First-principles data

| Crystal | Symmetry | Case | Method | Volume per atom [Å³ per atom] | experimental value |
|---|---|---|---|---|---|
| tetragonal Ga2AlP3 | I-4m2, #119 | - | RPBE | 21.7 | - |
| rock-salt TiN | - | under uniaxial strain of -3.6% in the [110] direction | MEAM (force field) | 9.4 | unstrained TiN (Fm-3m): volume = 9.51 Å³/atom (diffraction) |
| zinc-blende ZnO | - | under uniaxial strain of -2.4% in the [110] direction | PBE | 12.3 | unstrained ZnO (P63mc): volume = 11.90 Å³/atom (298 K, diffraction) |
| CaZn2P2 | P-3m1 | -1% uniaxial strain along [0001] | PBEsol | 18.4 | unstrained CaZn2P2 (P-3m1): volume = 19.31 Å³/atom (diffraction) |
| trigonal Au2AgIn | P3m1, #156 | - | PET-OMAD-S (machine-learned potential) | 18.2 | - |
| face-centered cubic Pd | - | at p = 6 GPa | PET-OMAD-S (machine-learned potential) | 14.1 | Pd (Fm-3m) at ambient pressure: volume = 14.71 Å³/atom (diffraction) |
| HfNb2C | P63/mmc | - | PBEsol | 15.8 | - |
| hexagonal HfB2 | - | at p = 5 GPa | PET-MAD-S 1.6 (machine-learned potential) | 9.5 | HfB2 (P6/mmm) at ambient pressure: volume = 9.90 Å³/atom (diffraction) |
| zinc-blende ZnSe | - | at p = 1.5 GPa | PET-OMat-S (machine-learned potential) | 23.0 | ZnSe (F-43m) at ambient pressure: volume = 22.76 Å³/atom (diffraction) |
| Lu3InC | Pm-3m | - | PET-OMAD-S (machine-learned potential) | 21.1 | - |
| trigonal ordered Sc0.5Ga0.5N | P3m1, #156 | under biaxial strain of -2% in the (0001) plane | PBEsol | 12.5 | - |
| ZrTaC2 | R-3m | - | LDA | 11.5 | - |
| defect chalcopyrite ZnGa2S4 | I-4, #82 | - | PBEsol | 20.4 | - |
| trigonal Rb2PtGe2 | P-3m1, #164 | - | r2SCAN | 42.0 | - |
| trigonal ordered Cd0.5Mg0.5S | P3m1, #156 | - | r2SCAN+D3(BJ) | 23.6 | - |
| hexagonal Ti | P6/mmm, #191 | at p = 6 GPa | PET-OMAD-S (machine-learned potential) | 15.7 | Ti (P63/mmc) at ambient pressure: volume = 17.66 Å³/atom (diffraction) |
| wurtzite AlN | - | at p = 8 GPa | revTPSS | 10.1 | AlN (P63mc) at ambient pressure: volume = 10.43 Å³/atom (diffraction) |
| Zn3CdS4 | P-43m | - | PBE | 21.5 | - |
| NaLi3I4 | Pm-3m | - | PBEsol | 27.7 | - |
| purple plague (AuAl2) | Fm-3m, #225 | - | PET-OMAD-S (machine-learned potential) | 18.0 | volume = 18.00 Å³/atom (diffraction) |
| body-centered cubic V | - | - | LDA | 12.5 | volume = 13.78 Å³/atom (diffraction) |
| trigonal ordered Cd0.5Mg0.5Se | P3m1, #156 | - | PET-OMAD-S (machine-learned potential) | 27.2 | - |
| MAX-phase Ti2AlN | - | - | PBEsol | 12.9 | - |
| TaTi2B6 | R-3m | - | PBEsol | 8.6 | - |
| rhombohedral HfZrC | R3m, #160 | - | PET-OMAD-S (machine-learned potential) | 16.5 | - |
| rock-salt BaS | Fm-3m | - | PBE+D3 | 32.8 | volume = 32.58 Å³/atom (diffraction) |
| B19 WIr | - | under biaxial strain of +1.5% in the (001) plane | PET-OMat-S (machine-learned potential) | 15.5 | unstrained WIr (Pmma): volume = 14.78 Å³/atom (diffraction) |
| NaCl-type AgCl | - | at p = 6 GPa | PBEsol | 18.6 | AgCl (Fm-3m) at ambient pressure: volume = 21.33 Å³/atom (diffraction) |
| Ba2ZnN2 | I4/mmm | - | PBEsol | 21.9 | volume = 22.51 Å³/atom (diffraction) |
| hexagonal IrAl3 | P63/mmc, #194 | under biaxial strain of -3% in the (0001) plane | RPBE | 15.0 | - |
| trigonal RuAl | P3m1, #156 | - | r2SCAN | 14.2 | RuAl (Pm-3m): volume = 13.39 Å³/atom (diffraction) |
| cubic K4HCl3 | Pm-3m, #221 | - | PBEsol | 29.0 | - |